{"formula": "Zr2Ti2AsSb", "sg": "I4mm", "xc": "PET-OMAD-S (machine-learned potential)", "remark": "without LO-TO splitting", "highest optical phonon frequency at Γ [cm^-1]": 304}
{"formula": "tetragonal In2 Se4 Zn1", "sg": "P-42m, no. 111", "xc": "HISS", "remark": "without LO-TO splitting", "highest optical phonon frequency at Γ [cm^-1]": 223}
{"formula": "orthorhombic Br1 Cl1 Lu1 Sc1 Te2", "sg": "Pmm2, no. 25", "case": "biaxial ε∥ = +3%, (001) plane", "xc": "PET-OMAD-S+D3(BJ) (machine-learned potential)", "remark": "without LO-TO splitting", "highest optical phonon frequency at Γ [cm^-1]": 269}
{"formula": "rhombohedral Ge2 Pb2 S1 Te3", "sg": "R3m, no. 160", "case": "biaxial ε∥ = +1.2%, (0001) plane", "xc": "GGA-PBEsol", "remark": "without LO-TO splitting", "highest optical phonon frequency at Γ [cm^-1]": 192}
{"formula": "Ba2CuZnAl2", "sg": "P-6m2", "xc": "PET-OMAD-S (machine-learned potential)", "remark": "without LO-TO splitting", "highest optical phonon frequency at Γ [cm^-1]": 265}
{"formula": "orthorhombic Ag1 Al1 Te2", "sg": "Pmn2_1, no. 31", "case": "biaxial ε∥ = -1.6%, (100) plane", "xc": "PET-OMat-S (machine-learned potential)", "remark": "without LO-TO splitting", "highest optical phonon frequency at Γ [cm^-1]": 340}
{"formula": "rhombohedral ordered In0.75Al0.25P", "sg": "R3m, no. 160", "xc": "GFN1-xTB (tight binding)", "remark": "without LO-TO splitting", "highest optical phonon frequency at Γ [cm^-1]": 371}
{"formula": "Heusler HfPd2Sn", "sg": "Fm-3m, no. 225", "case": "biaxially strained by +1.6% in the (001) plane, cell otherwise fixed", "xc": "SevenNet-l3i5 (machine-learned potential)", "remark": "without LO-TO splitting", "highest optical phonon frequency at Γ [cm^-1]": 138}
{"formula": "cubic S8 Si1 V4", "sg": "F-43m, no. 216", "case": "lattice parameters set to V4SiSe8 values", "xc": "GGA-PBEsol", "remark": "without LO-TO splitting", "highest optical phonon frequency at Γ [cm^-1]": 444}
{"formula": "tetragonal C1 N2 Zn1", "sg": "I-42d, no. 122", "case": "uniaxial strain ∥ [110]: -0.5%", "xc": "r²SCAN", "remark": "without LO-TO splitting", "highest optical phonon frequency at Γ [cm^-1]": 2110}
{"formula": "gamma-CuI", "sg": "F-43m", "case": "at 0.5 GPa", "xc": "PET-OMAD-S (machine-learned potential)", "remark": "without LO-TO splitting", "highest optical phonon frequency at Γ [cm^-1]": 148, "measured": "CuI (zinc blende (gamma), F-43m) at ambient pressure: highest zone-centre phonon = 133.3 cm⁻¹ (single crystal, 10 K, first-order Raman scattering)"}
{"formula": "tetragonal Bi1 Ti1 Zn1", "sg": "I4/mmm, no. 139", "xc": "HSE", "remark": "without LO-TO splitting", "highest optical phonon frequency at Γ [cm^-1]": 273}